Task: estimate the PBEsol result for MgS2SeZn2 (P3m1).
Answer: electron effective mass 0.16 m_e

Q: What does PBEsol give for WO3 (Pm-3m) (-4.5% uniaxial strain along [001])?
A: The density is 7.253 g/cm³, the mean distance to the nearest neighbour is 1.864 Å, the shortest distance from W to its first shell of neighbours is 1.818 Å, the longest distance from W to its first shell of neighbours is 1.910 Å and the mean transverse strain is 0.324 %.
When unstrained WO3 (P21/c) is measured, the density is 7.27 g/cm³ (X-ray density).

Task: estimate the MACE-MPA-0 (machine-learned potential) result for CsCl-type MnHg (Pm-3m).
Answer: volume 18.3 Å³/atom
In the lab, MnHg (Pm-3m) shows a volume of 18.21 Å³/atom (diffraction).

Q: What does PBE give for AsCd2Cl (R-3m)?
A: The volume is 24.7 Å³/atom.

Task: estimate the PET-OMAD-S (machine-learned potential) result for the hafnium tungsten oxide HfWO5 (Pmc21).
Answer: volume 16.9 Å³/atom

Q: What does r2SCAN give for In2AlSb3 (C2221)?
A: The theoretical band gap is 0.67 eV.

Q: What does PBE give for Ga4Te3S (Cmmm)?
A: The density is 5.276 g/cm³, the mean distance to the nearest neighbour is 2.746 Å, the lattice constant a is 6.611 Å, the lattice constant b is 11.48 Å, the lattice constant c is 11.50 Å and the mean distance from the Ga site to its first shell of neighbours is 2.967 Å.

Task: estimate the SevenNet-l3i5 (machine-learned potential) result for Sr2TiHfO6 (I4/m).
Answer: volume 13.1 Å³/atom

Task: estimate the PBEsol result for YTaO4 (Pmn21).
Answer: elastic Debye temperature 250.1 K

Task: estimate the SevenNet-l3i5 (machine-learned potential) result for the tungsten manganese iron boride W4MnFeB4 (P4/m).
Answer: bulk modulus 314 GPa

Task: estimate the PBE+D3(BJ) result for NbSSe (P-6m2) (+1.5% (0001) biaxial strain).
Answer: volume 19.8 Å³/atom

Task: estimate the PBEsol result for the hafnium zirconium titanium nitride HfZrTiN3 (I4mm) (+0.75% (100) biaxial strain).
Answer: volume 11.1 Å³/atom